Computed values

PBEsol gives Cd4SnS4Te [R3m] a volume of 22 Å³/atom.

HSE06 predicts that AgPS [Pnma] (at 1.5 GPa) has a volume of 20 Å³/atom.

r2SCAN predicts that Pt2MnGa [Fm-3m] has a volume of 15 Å³/atom.

r2SCAN gives Ru3Ni [Pmm2] a volume of 13 Å³/atom.

PBEsol gives Bi$_{3}$Ca$_{7}$O$_{2}$ [I4/mmm] a volume of 25 Å³/atom.

PET-MAD-S 1.6 (machine-learned potential) gives Hf$_{4}$BC$_{3}$ [Pm$\bar{3}$m] a volume of 13 Å³/atom.

PBEsol gives Ga$_{5}$Co$_{4}$Rh [P4/mmm] (-1% uniaxial strain along [001]) a volume of 12 Å³/atom.

r2SCAN gives Au$_{2}$ScCaGe$_{2}$ [P$\bar{3}$m1] a volume of 20 Å³/atom.

PBEsol gives MnZr3O [Cmcm] a volume of 16 Å³/atom.

PBEsol gives BiCu$_{2}$SbS$_{2}$Cl$_{4}$ [Amm2] a volume of 21 Å³/atom.

SevenNet-0+D3(BJ) (machine-learned potential) predicts that C$_{4}$H$_{11}$NO$_{2}$S [Pmn2$_{1}$] has a volume of 8 Å³/atom. When it is measured, the volume is 8.89 Å³/atom (100 K, diffraction).

PET-OMat-S (machine-learned potential) predicts that CuTiNS [R-3m] (at 4 GPa) has a volume of 13 Å³/atom.